{"formula": "SrAu2Ga", "sg": "P63/mmc", "xc": "r²SCAN", "heat of formation [eV per atom]": -0.62}
{"formula": "Zn3V2O8", "sg": "No. 64", "case": "Zr-for-vanadium substitution (Zr_{V}), 1 of 4 replaced", "xc": "GGA-PBEsol", "remark": "doubtful", "total spin moment ms of the cell [μ_B]": 0.493, "max. atomic spin moment ms [μ_B]": 0.063}
{"formula": "(010)-oriented AuAlS2 surface", "sg": "No. 13", "case": "film thickness 7.1 Å", "xc": "r2SCAN+rVV10", "ionization potential (IP) [eV]": 5.47}
{"formula": "HfRhGe", "sg": "P31m", "case": "Zn substituting for Ge (next to 3 Hf and 6 Rh), 1 in 9", "xc": "HSE", "DOS within ~0.4 eV of EF [states/eV per atom]": 0.410}
{"formula": "VO2", "sg": "Cmcm", "xc": "r²SCAN", "volume [Å^3/atom]": 11.8, "expt.": "VO2 (P21/c): volume 9.79 Å³/atom (diffraction)"}
{"formula": "(11-20)-oriented Co5Pd3 surface", "sg": "No. 156", "case": "film thickness 5.2 Å", "xc": "HISS", "remark": "doubtful: it includes the strain energy of another functional's geometry", "specific surface energy [J m⁻²]": 1.47}
{"formula": "Sn2ZrTiS4Se4", "sg": "P-1", "xc": "r2SCAN+D3(BJ)", "average nearest-neighbor distance around Ti (CN = 6) [Å]": 2.547}
{"formula": "(110)-oriented AgCuSn surface", "sg": "No. 216", "case": "film thickness 4.3 Å", "xc": "HSE12s", "workfunction [eV]": 4.19}